Simulation summary

At the DFT (PBEsol) level, tetragonal Ru3W [#139] shows a wavenumber of the lowest-lying optical phonon at the Brillouin zone centre (negative if imaginary) of 121.6 1/cm.
According to BLYP, the (11-20) rhombohedral Pd2MgSr surface [#166] (9.0 Å thick film) (remark: doubtful) has an average DOS within approximately ±0.2 eV of the Fermi level of 0.402 states/eV per atom.
At the HSE06 hybrid DFT level, Ti3V3C5N [P4/mmm] shows a largest atomic spin magnetic moment of 1.238 μB.
At the r2SCAN meta-GGA level, monoclinic ordered FeCu2Al2.5In1.5 [#5] shows a net magnetic moment μ of 0.3 Bohr magnetons per atom.
At the DFT (PBEsol) level, tetragonal Ni2PdPt [#123] shows an average DOS within approximately ±0.4 eV of the Fermi level of 1.523 states/eV per atom, a near-E_F spin polarization of -43.79 % and a largest atomic spin magnetic moment of 0.739 μB.
At the r2SCAN+rVV10 level, trigonal CoIr2Sc3 [#164] shows an average DOS within approximately ±0.4 eV of the Fermi level of 0.335 states/eV per atom, a near-E_F spin polarization of 7.37 % and a largest atomic spin magnetic moment of 1.361 μB.
At the DFT-LDA level, monoclinic Ga2Ag8Sb [#12] shows a formation energy per atom of 0.0 eV per atom.
According to r2SCAN meta-GGA, trigonal BiBa9As2O3 [#164] has a cell volume per atom of 31 Å³ per atom.
According to r2SCAN meta-GGA, neutral antisite Se on the Ag sublattice in cubic ZrAg3NaSe4 [#215] (simulation box of 36 atoms) has a mean outward displacement of first-shell atoms from the defect site of 0.218 angstrom and a displacement d_max of the most displaced host atom of 1.071 angstrom.
At the DFT-LDA level, As replacing Bi in monoclinic BiScCa2O6 [#14] (1 out of 4) (remark: doubtful: it includes the strain energy of another functional's geometry) shows a substitution energy E_sub of -2.0 eV.
According to HSE06 hybrid DFT, the (100) tetragonal Pd7ZrAs2 surface [#139] (8.1 Å thick film) has a vacuum work function of 4.5 eV.
According to r2SCAN meta-GGA, monoclinic SnAuPt4 [#11] has an average DOS within approximately ±0.4 eV of the Fermi level of 0.512 states/eV per atom.
Experimentally, MoP (P-6m2) has a volume of 14.35 Å³/atom (diffraction). According to HSE06 hybrid DFT, orthorhombic MoP [#62] has a cell volume per atom of 14 Å³ per atom.
According to r2SCAN+D3(BJ)-ATM, Ag substituting for Zn in Ca3Pt7Zn2 [C2/m] (1 in 6) has an average DOS within approximately ±0.4 eV of the Fermi level of 0.479 states/eV per atom.
According to HSE06 hybrid DFT, a neutral N vacancy (site 1 of 5) in Ga3Al3N5P [Pm] (24-atom cell, from the pure elements) (remark: doubtful: it includes the strain energy of another functional's geometry) has a defect formation enthalpy ΔH_f of 4.5 eV.
At the MACE-MPA-0 (machine-learned potential) level, neutral antisite Rh on the Au sublattice in cubic AuRhMg2 [#225] (32-atom supercell, referenced to the pure elements) shows a defect formation enthalpy ΔH_f of 0.0 eV.
According to r2SCAN meta-GGA, the (010) orthorhombic LiO3 surface [#44] (7.5 Å thick film) has an average nearest-neighbor distance ⟨d_NN⟩ of 1.500 angstrom, a slab thickness d between the centres of the outermost atoms of 6.962 angstrom and a minimum interatomic distance of 1.304 angstrom.
At the r2SCAN+SOC level, the (11-20) rhombohedral Hf4C3 surface [#166] (8.2 Å thick film) (remark: doubtful: it includes the strain energy of another functional's geometry) shows a surface energy of 3.2 J m-2.
At the HSE06 hybrid DFT level, the (100) orthorhombic Ca2GeP2 surface [#36] (3.8 Å thick film) shows a calculated bandgap of 1.5 eV.
At the DFT (PBEsol) level, monoclinic V2Nb3N5 [#8] shows an average DOS within approximately ±0.4 eV of the Fermi level of 0.217 states/eV per atom.
According to r2SCAN meta-GGA, a neutral native O interstitial in orthorhombic GaVMgO4 [#74] (simulation box of 28 atoms) has an average DOS within approximately ±0.4 eV of the Fermi level of 0.107 states/eV per atom, a near-E_F spin polarization of 99.26 %, a M_tot per cell of 6 μB and a largest atomic spin magnetic moment of 1.645 μB.
At the optPBE-vdW level, Cu substituting for Zn in Sc2ZnO4 [Fd-3m] (1 in 4) shows a M_tot per cell of 0.999 μB and a largest atomic spin magnetic moment of 0.595 μB.
At the WC level, the (100) orthorhombic InAgCa2 surface [#51] (10.5 Å thick film) (remark: doubtful) shows an average DOS within approximately ±0.2 eV of the Fermi level of 0.703 states/eV per atom.
According to DFT (PBEsol), the (110) cubic ZnRu2W surface [#225] (8.6 Å thick film) has a surface energy of 2.8 J m-2.